First-principles data

Task: estimate the MACE-MPA-0 (machine-learned potential) result for MnZnTe₂ [P4̄m2, tetragonal] (ε_biax = -1.5% in the (001) plane).
Answer: strain-induced change in total energy 2.122 meV per atom and mean in-plane stress σ_∥ (positive = tensile) -0.740 GPa

Task: estimate the SevenNet-0 (machine-learned potential) result for SiSn [Imm2, orthorhombic].
Answer: atomic volume 27.3 A^3/atom

Task: estimate the DFT-LDA result for TiSiO₄ [F4̄3m, cubic].
Answer: atomic volume 20.1 A^3/atom

In the lab, Ni (fcc, Fm-3m) shows an ordered moment of 0.6 μB (for Ni, 0 K, neutron diffraction).
Q: What does PW91 give for bcc Ni?
A: The average DOS within approximately ±0.2 eV of the Fermi level is 1.693 states/eV per atom, the mean magnitude of the group velocity on the Fermi surface is 2.630 10⁵ m/s, the electron spin polarization in an energy window around E_F is -65.58 % and the highest spin moment of any atom is 0.579 Bohr magnetons.

Measurements on Ag3VO4 (C2/c) find a volume of 14.58 Å³/atom (100 K, diffraction).
Task: estimate the MACE-MPA-0 (machine-learned potential) result for α-Ag₃VO₄.
Answer: atomic volume 15.7 A^3/atom

When unstrained SrTiO3 (Pm-3m) is measured, the smallest direct gap is 3.74 eV (photoelectrolysis quantum efficiency).
Q: What does HSE06 hybrid DFT give for cubic SrTiO3 [Pm-3m] (+2% biaxial strain in the (111) plane)?
A: The calculated min. direct gap is 3.301 eV.

Q: What does DFT (PBE) give for Hg4S2SeTe [P1] (Cm order with 54% unlike pairs)?
A: The atomic volume is 30.8 A^3/atom.

Task: estimate the r²SCAN+D3(BJ)-ATM result for ZrSn3S8 [R-3m] (+1.6% uniaxial strain along [0001]).
Answer: atomic volume 23.6 A^3/atom